PET-OMat-S (machine-learned potential) predicts that TiCoCuNi (F-43m) has an energy of formation of -0.11 eV/atom.

rev-vdW-DF2 gives TiFeSe2F2 (Pm) a net moment of 0.66 μB/atom.

rev-vdW-DF2 gives Ti2VS3Se3 (Cm) (same cell size and shape as Mo2VS3Se3) a net moment of 0.11 μB/atom.

PBEsol gives LuZnGe (P63/mmc) a lowest optical phonon at the zone centre (negative if imaginary) of 58.20 cm⁻¹.

HSE06 predicts that Zr3SnN (Cmcm) (remark: without LO-TO splitting) has a top optical phonon of 519 cm-1.

SOGGA11 gives HfTi2Zn3 (P4/mmm) an elastic constant C44 of 81.90 GPa and a Poisson's ratio (Hill average) of 0.325.

r²SCAN+SOC gives Y4SnPTe2 (Imma) (C2/m order with 62% unlike pairs) a density of states within about 0.4 eV of the Fermi level of 0.265 states/eV per atom.

SCAN predicts that GaInO3 (R3m) has a theoretical band gap of 0.93 eV. In experiments on GaInO3 (β-Ga2O3 type, C2/m), the band gap is 3.3 eV (approximate).

r2SCAN gives AuAlGeSe4 (I-4) a lowest optical phonon at the zone centre (negative if imaginary) of 29.03 cm⁻¹.

PBEsol predicts that KNaTa2O6 (Amm2) (under biaxial strain of +3% in the (100) plane) has a lowest optical phonon at the zone centre (negative if imaginary) of 69.81 cm⁻¹, a mean electronic relative permittivity of 4.833 and a long-wavelength refractive index (mean over directions) of 2.199.

r2SCAN gives Cu3AsCl3 (Pm) an elastic Debye temperature of 224.1 K.

PBEsol predicts that ZnIn2S2TeSe (P1) has an onset of strong absorption (10 per μm) of 2.119 eV, a reflectance at 589 nm of 31.46 %, a refractive index at 589 nm of 3.491, an extinction coefficient at 589 nm of 0.452, a refractive index at 193 nm of 1.766 and an extinction coefficient at 193 nm of 2.111.

rVV10 predicts that C26H10N4 (P-1) (pressure: 2 GPa) (remark: doubtful: the cell isn't fully relaxed) has a lowest optical phonon at the zone centre (negative if imaginary) of 54.48 cm⁻¹.

LDA gives Hf2WSe3Te3 (P3m1) a density of states within about 0.2 eV of the Fermi level of 0.254 states/eV per atom.

PBEsol predicts that SrPbSnO4 (Cmcm) (remark: doubtful) has a hole mass (harmonic mean over directions) of 1.234 m_e.

GLLB-SC gives AuInGeSe2S2 (C2) (uniaxially strained by +1.6% along [100], zero transverse strain) (remark: doubtful) a hole mass (harmonic mean over directions) of 0.436 m_e.

rev-vdW-DF2 predicts that Ti2SnMoS8 (Pmm2) has an energy of formation of -0.87 eV/atom.

r²SCAN+D3(BJ) gives C5H6IN3O2 (P212121) (at 1 GPa) (remark: doubtful) a hole mass (harmonic mean over directions) of 6.251 m_e.

B3LYP predicts that β-GaSe (P63/mmc) (-0.5% uniaxial strain along [0001]) has a theoretical band gap of 2.17 eV. In experiments on unstrained GaSe (P63/mmc), the band gap is 2.0 eV.

PET-OMat-S (machine-learned potential) predicts that TaMnNi2 (P4/mmm) has a lowest optical phonon at the zone centre (negative if imaginary) of 149.9 cm⁻¹.

PBEsol predicts that Sr2MnF6 (Cmce) (same cell size and shape as Sr2CuF6) has a mean distance to the nearest neighbour of 2.227 Å and a mean distance from the Mn site to its 4 nearest neighbours of 2.052 Å.

PET-OMat-S (machine-learned potential) gives In4N2AsSb (P-4m2) (uniaxial strain ∥ [100]: +1%) an energy relative to the unstrained cell of 0.471 meV/atom and a uniaxial stress, positive in tension of 0.600 GPa.

HSE06 predicts that Mn6SiGeC2 (I-42m) (under biaxial strain of +3% in the (001) plane) (remark: doubtful: it relaxed to a cell whose proportions differ from the given one's by over 8%) has a theoretical band gap of 0.00 eV.

SevenNet-0 (machine-learned potential) gives Sc6Sn2O (P-3m1) a bulk modulus of 89 GPa.

r2SCAN predicts that CeSF (P63/mmc) has a net moment of 0.33 μB/atom.

r2SCAN gives RhCo2Cu2Al (Imm2) a volume of 12.3 Å³/atom.

PBEsol predicts that GaAl4N2As3 (R3m) has a volume of 17.6 Å³/atom.

BEEF-vdW predicts that Na2TiFCl4 (P4/mmm) has a theoretical band gap of 0.00 eV.

PBEsol+DMFT predicts that TiTaMoCo (Imm2) has a largest lasting moment of a d shell in the paramagnet of 0.519 μB, a largest instantaneous moment of a d shell of 1.738 μB and a mass enhancement of the quasiparticles of 1.468.

LDA predicts that AgPtCuAl5 (P4mm) (same cell size and shape as CoPtCuAl5) has a density of states within about 0.2 eV of the Fermi level of 0.331 states/eV per atom.

r2SCAN gives Co2NiCuAl4 (Amm2) a lattice constant a of 4.080 Å, a lattice constant b of 5.623 Å, a lattice constant c of 8.212 Å, a density of 6.135 g/cm³ and a mean distance to the nearest neighbour of 2.442 Å.

SevenNet-l3i5 (machine-learned potential) gives VMoNi8 (Pmmm) a lowest optical phonon at the zone centre (negative if imaginary) of 43.49 cm⁻¹.